Computed values

Mn$_{3}$N (space group P6$_{3}$22) | r2SCAN | cell volume per atom 11.5 Å³/atom
Ta$_{3}$Nb$_{4}$Co$_{6}$ (space group R-3m), +0.75% equibiaxial strain in (0001) | MACE-MPA-0 (machine-learned potential) | cell volume per atom 14.5 Å³/atom
Ti$_{4}$CoCu$_{8}$Al$_{3}$ (space group P4/mmm), -1.6% equibiaxial strain in (001) | PBEsol | cell volume per atom 13.0 Å³/atom
WIr3 (space group Pm-3m) | HSE06 | cell volume per atom 14.3 Å³/atom [lab value: WIr3 (P63/mmc): volume 14.35 Å³/atom (diffraction)]
HgZnSTe (space group R3m) | B3PW91 | cell volume per atom 27.5 Å³/atom
Sc6RuSe2 (space group P-62m), at 6 GPa | r2SCAN | cell volume per atom 18.9 Å³/atom
CuCo$_{2}$Al$_{3}$ (space group I4/mmm) | LDA | cell volume per atom 11.5 Å³/atom
Ru$_{2}$Mo$_{2}$Si$_{3}$Ge (space group P4mm) | BEEF-vdW | cell volume per atom 13.7 Å³/atom